Calculations on SrMgSnSe4 in Fdd2 with vdW-DF2 yield an E_f of -1.16 eV per atom.
With rVV10, we obtain for tetragonal CsPb2Br5 in I4/mcm an E_f of -1.20 eV per atom.
With SCAN, we obtain for chalcopyrite AgInS2 an E_f of -0.55 eV per atom.
With MACE-MPA-0 (a learned potential that was trained on PBE), at its own relaxed structure and not DFT's, we obtain for rock-salt NaCl in #225 an E_f of -1.81 eV per atom. Experimentally, it has a formation enthalpy of -411.3 kJ/mol (cubic, 298 K).
Calculations on cotunnite-type CaH2 in Pnma with r²SCAN yield an E_f of -0.67 eV per atom. In the lab, CaH2 (Pnma) shows a formation enthalpy of -188.7 kJ/mol, or -0.6519 eV/atom (orthorhombic, 298 K).
With r²SCAN, we obtain for CaC2-type LaC2 an E_f of -0.32 eV per atom. Experiment gives it a formation enthalpy of -17 kcal/mol (298 K).
Calculations on NaAlGe in #129 with optB86b-vdW yield an E_f of -0.22 eV per atom.
With rVV10, we obtain for Cu12Sb4S13 in I-43m an E_f of -0.26 eV per atom. When Cu12Sb4S13 (I-43m) is measured, the formation enthalpy is -929.8 kJ/mol (powder, 298 K, EMF with a Cu+ solid electrolyte).
With LAK, we obtain for Rh2TiSn in #139 an E_f of -0.70 eV per atom.
Calculations on TbB4 in P4/mbm with rVV10 yield an E_f of -0.57 eV per atom.
With r2SCANh, we obtain for orpiment (As2S3) in P21/c an E_f of -0.17 eV per atom. As measured, it has a formation enthalpy of -92 kJ/mol (with the value derived for the crystal, at 298 K, by fluorine combustion calorimetry).
With BEEF-vdW, we obtain for PbCl2-type SnCl2 an E_f of -1.18 eV per atom. In the lab, it shows a formation enthalpy of -325.1 kJ/mol, or -1.123 eV/atom (298 K).
With PET-OMATPES (a learned potential that was trained on r2SCAN), at its own relaxed structure and not DFT's, we obtain for InF3 in #167 an E_f of -2.79 eV per atom. In the lab, it shows a formation enthalpy of -1189.9 kJ/mol (298 K).
Calculations on rock-salt YN with BLYP yield an E_f of -1.74 eV per atom. Experimentally, it has a formation enthalpy of -301 kJ/mol (298 K).
Calculations on Li(H2SeO3)(HSeO3) in #7 with HSEsol yield an E_f of -1.12 eV per atom. In the lab, it shows a formation enthalpy of -1371.7 kJ/mol (single crystal, 298.15 K, solution calorimetry).
Calculations on smithsonite (ZnCO3) with PBE yield an E_f of -1.40 eV per atom. In experiments on it, the formation enthalpy is -812.78 kJ/mol (298.15 K).